Computed values

Calculations on La2NaO6Ru (space group P21/c, no. 14) with BLYP (remark: not the ground state) yield a max. atomic spin moment m_s of 1.914 Bohr magnetons. In experiments on it, the ordered moment is 1.87 μB (monoclinic double perovskite, for Ru, 4 K, neutron powder diffraction).
Calculations on a tellurium substitutional on antimony (Te_Sb) (site 2 of 3) in SSb (space group P-3m1, no. 164) (site fraction 1/18) with LDA (remark: doubtful: it includes the strain energy of another functional's geometry) yield a substitutional energy of 1.45 eV.